First-principles data

Crystal; Symmetry; Case; Functional; Cell volume per atom [Å^3/atom]; experiment
CsInCl₂; No. 63; -; PET-OMAD-S (machine-learned potential); 33.9; -
ScNbO4; P-4m2; -; revPBE; 11.2; -
Li2H2SeO5; P21; -0.8% uniaxial strain along [001]; GGA-PBEsol; 11.2; unstrained Li2H2SeO5 (P21): volume 11.30 Å³/atom (293 K, diffraction)
PtPdSi₂; No. 31; [010] axis strained uniaxially by -3%; GGA-PBEsol; 14.6; -